Within DFT-r2SCAN, InAlHgS2Te2 (C2, no. 5) is found to have an average volume per atom of 30 Å³ per atom.
Within rev-vdW-DF2, MnO4 (P2/m, no. 10) (ferromagnetic (001) planes stacked antiferromagnetically) is found to have an average volume per atom of 10 Å³ per atom.
Within DFT-PBEsol, Sc3HfCo4 (Pmmm) (+1.5% biaxial strain in the (001) plane) is found to have an average volume per atom of 15 Å³ per atom.
CO2-III (Cmce, no. 64) was studied in r2SCAN+D3(BJ), where its average volume per atom equals 14 Å³ per atom. As measured, CO2 (Pa-3) has a volume of 14.82 Å³/atom (150 K, diffraction).
Within DFT-HSE06, Mn2FeCoC4 (I-4) (-3.6% uniaxial strain along [001]) (remark: doubtful) is found to have an average volume per atom of 10 Å³ per atom.
Al12WNb2 (Cm, no. 8) was studied in DFT-PBEsol, where its average volume per atom equals 16 Å³ per atom.
FeZr2Si2 (C2/m, no. 12) (-1% uniaxial deformation along [001]) was studied in DFT-r2SCAN, where its average volume per atom equals 16 Å³ per atom.
Within BEEF-vdW, CrCoLa2O6 (R-3, no. 148) is found to have an average volume per atom of 12 Å³ per atom.
Within rev-vdW-DF2, WVS4 (R3m) is found to have an average volume per atom of 17 Å³ per atom.
Within r2SCAN+SOC, Y2La4Ge3Se3 (C2/m, no. 12) is found to have an average volume per atom of 28 Å³ per atom.
Within DFT-PBEsol, Al3Co4Nb (P4/mmm, no. 123) is found to have an average volume per atom of 12 Å³ per atom.
Within PET-MAD-S 1.6 (machine-learned potential), SrCF (C2/m, no. 12) (-1.5% equibiaxial strain in (001)) is found to have an average volume per atom of 17 Å³ per atom.